{"compound": "CoAgAl5", "space_group": "R3m", "method": "PET-OMat-S (machine-learned potential)", "ΔEf [eV per atom]": -0.11}
{"compound": "alpha′-Ag3In", "system": "+1.2% uniaxial deformation along [110]", "method": "PBEsol", "calculated energy band gap [eV]": 0.00}
{"compound": "Rb2K2Zn2SnSi", "space_group": "Amm2", "method": "r²SCAN", "volume [Å3/atom]": 35.0}
{"compound": "SiGeS4", "space_group": "I-4", "system": "-3% (100) biaxial strain, out-of-plane dimension fixed", "method": "HSE12s", "calculated energy band gap [eV]": 3.69}
{"compound": "Co3Ni2", "space_group": "P4/mmm", "method": "MACE-MPA-0 (machine-learned potential)", "single-crystal elastic constant C44 [GPa]": 144.6, "Poisson's ratio (Hill)": 0.281, "polycrystalline longitudinal elastic wave velocity vl [km/s]": 6.455, "polycrystalline transverse sound velocity [km/s]": 3.565, "θD from elastic constants [K]": 532.6}
{"compound": "Ag5Mg3", "space_group": "C2/m", "method": "HSE06", "volume [Å3/atom]": 18.2}
{"compound": "La2Co2Ge", "space_group": "R-3m", "method": "PBEsol+DMFT", "maximum long-time d-shell magnetic moment in the paramagnetic phase [Bohr magnetons]": 0.141, "maximum equal-time d-shell moment [Bohr magnetons]": 1.407, "mass enhancement m*/m": 1.161}
{"compound": "TiSiO4", "space_group": "Cmmm", "method": "PBEsol", "effective mass of electrons [m0]": 0.82}
{"compound": "PbFCl-type BiOBr", "system": "(001) biaxial strain, ε = -4.5%", "method": "G0W0+BSE", "optical reflectance for 589 nm light [%]": 19.93, "589 nm refractive index": 2.613, "lab value": "BiOBr (layered BiOBr, P4/nmm): refractive index 2.2 (nanostructure, at 1550 nm, in the basal plane, spectral ellipsometry)"}
{"compound": "PdSn", "space_group": "Pnma", "method": "MN15-L", "electronic density of states near the Fermi level (within about 0.4 eV) [states/eV per atom]": 0.239}
{"compound": "GaAl3P3As", "space_group": "R3m", "system": "on the lattice of GaAl3P3Sb", "method": "r²SCAN", "single-crystal elastic constant C13 [GPa]": 24.31, "single-crystal elastic constant C33 [GPa]": 145.4, "single-crystal elastic constant C44 [GPa]": 43.82, "Poisson's ratio (Hill)": 0.198, "polycrystalline longitudinal elastic wave velocity vl [km/s]": 6.632, "polycrystalline transverse sound velocity [km/s]": 4.072}
{"compound": "HfVS3Se", "space_group": "Pm", "method": "r2SCAN+rVV10", "net magnetic moment μ [μB/atom]": 0.17}
{"compound": "Au2AgIn", "space_group": "I4/mmm", "system": "using the Au2CuIn cell parameters", "method": "r²SCAN", "electronic density of states near the Fermi level (within about 0.2 eV) [states/eV per atom]": 0.252, "mean Fermi speed [10⁵ m/s]": 14.62}
{"compound": "VNi3Se4", "space_group": "P-42m", "method": "optB88-vdW", "calculated energy band gap [eV]": 0.00}
{"compound": "Sn2Ge3Se5", "space_group": "Immm", "method": "r²SCAN", "volume [Å3/atom]": 24.2}
{"compound": "Fe4Pt3Ag2", "space_group": "C2/m", "method": "HSE06", "net magnetic moment μ [μB/atom]": 1.59}
{"compound": "NaAuSe", "space_group": "Cmme", "method": "PBEsol", "harmonic average of the effective mass of holes over crystal directions [m0]": 0.882, "GH [GPa]": 7.45, "isotropic Young's modulus in the Voigt–Reuss–Hill (VRH) scheme [GPa]": 20.29, "Poisson's ratio (Hill)": 0.361, "polycrystalline longitudinal elastic wave velocity vl [km/s]": 2.312}
{"compound": "Sc4C2SbAs", "space_group": "P-6m2", "system": "(11-20) biaxial strain, ε = +0.5%", "method": "r²SCAN", "lattice parameter along the a axis [Å]": 3.436, "lattice parameter c [Å]": 13.66, "theoretical density [g cm⁻³]": 4.787, "mean distance to the closest neighbouring atom [Å]": 2.470, "shortest As–X distance (X in the first shell) [Å]": 2.784, "maximum first-shell bond length around arsenic [Å]": 2.802}
{"compound": "Lu2IrCo", "space_group": "P4/mmm", "system": "at a pressure of 10 GPa", "method": "MS-PBEl", "volume [Å3/atom]": 17.0}
{"compound": "Mg2CdBN3", "space_group": "P63/mmc", "system": "using the Mg2ZnBN3 cell parameters", "method": "PET-OMAD-S (machine-learned potential)", "single-crystal elastic constant C11 [GPa]": 229.8, "single-crystal elastic constant C12 [GPa]": 229.3, "single-crystal elastic constant C13 [GPa]": 81.78, "single-crystal elastic constant C33 [GPa]": 271.2, "single-crystal elastic constant C44 [GPa]": 5.12}
{"compound": "Hg2Cd4S3Se3", "space_group": "P3m1", "system": "(0001) biaxial strain, ε = +1.6%", "method": "PET-MAD-S 1.6 (machine-learned potential)", "strain energy Es [meV atom⁻¹]": 3.733, "avg. in-plane stress (+ = tension) [GPa]": 1.364}
{"compound": "Mg3Ga2O6", "space_group": "R3m", "system": "using the Mg3In2O6 cell parameters", "method": "evGW@r2SCAN", "calculated energy band gap [eV]": 3.74}
{"compound": "NaCuCdS2", "space_group": "P3m1", "system": "at a pressure of 4.5 GPa", "method": "TASK", "remark": "doubtful", "harmonic average of the effective mass of holes over crystal directions [m0]": 0.473}
{"compound": "C4H6Se2", "space_group": "Fdd2", "method": "r2SCAN+D3(BJ)", "volume [Å3/atom]": 13.5}